Simulation summary

As measured, Cd3P2 (Pn-3m) has a volume of 22.25 Å³/atom (diffraction). At the PBE+rVV10L level, tricadmium diphosphide in Pn-3m shows a volume per atom of 24.1 Å³ per atom.
As measured, Fe3Ga (Pm-3m) has a volume of 12.45 Å³/atom (diffraction). At the SevenNet-l3i5 (machine-learned potential) level, L12 Fe3Ga shows a volume per atom of 12.2 Å³ per atom.
According to SevenNet-l3i5+D3(BJ) (machine-learned potential), Pb3Zr2TiO9 in Amm2 has an E_form of -2.43 eV per atom.
According to MACE-MPA-0 (machine-learned potential), Heusler Rh2CuSn has a wavenumber of the lowest-lying optical phonon at the Brillouin zone centre (negative if imaginary) of 157.9 1/cm.
At the DFT-PBEsol level, CdHgSTe in P3m1 (+2.4% uniaxial strain along [0001]) shows a strain-induced change in total energy of 3.049 meV atom⁻¹ and a σ_uniaxial (tensile > 0) of 1.464 GPa.
According to DFT-PBEsol, InAlO3 in R32 (-3% biaxial strain in the (0001) plane) has a lattice parameter along the a axis of 5.037 angstrom, a unit cell dimension c of 13.98 angstrom, a density of 6.154 g/cm3, a mean nearest-neighbour distance of 1.952 angstrom, a shortest O nearest-neighbour distance of 1.899 angstrom and a distance from oxygen to the furthest atom in its first coordination sphere of 2.046 angstrom.
At the DFT-r2SCAN level, Ru3Cu4Al3 in Pm (at 10 GPa) (remark: doubtful) shows a distance from copper to the furthest atom in its first coordination sphere of 2.990 angstrom.
At the MACE-MPA-0 (machine-learned potential) level, SnSiO4 in F222 (-3% biaxial strain in the (001) plane, other dimensions held) shows a strain-induced change in total energy of 14.77 meV atom⁻¹ and a mean in-plane normal stress in the tension-positive convention of -4.638 GPa.
At the DFT-PBEsol level, GaAlP2 in P-4m2 (-0.75% uniaxial strain along [001]) shows a lattice parameter along the a axis of 3.868 angstrom, a unit cell dimension c of 5.411 angstrom, a density of 3.255 g/cm3, a mean nearest-neighbour distance of 2.360 angstrom, a shortest Al nearest-neighbour distance of 2.361 angstrom and a distance from aluminum to the furthest atom in its first coordination sphere of 2.361 angstrom.
According to DFT-r2SCAN, SnGeSi in P3m1 (+2.4% uniaxial strain along [0001]) has a volume per atom of 26.1 Å³ per atom.
According to DFT (LDA), NbMoC2 in Pmm2 has an electronic density of states near the Fermi level (within about 0.2 eV) of 0.617 states/eV per atom and an average Fermi velocity of 3.690 10⁵ m/s.
According to DFT-PBEsol, GaAl6As5Sb2 in R3m has a lattice parameter along the a axis of 4.114 angstrom, a unit cell dimension c of 70.61 angstrom, a density of 4.091 g/cm3, a mean nearest-neighbour distance of 2.486 angstrom, a shortest Al nearest-neighbour distance of 2.461 angstrom and a distance from aluminum to the furthest atom in its first coordination sphere of 2.656 angstrom.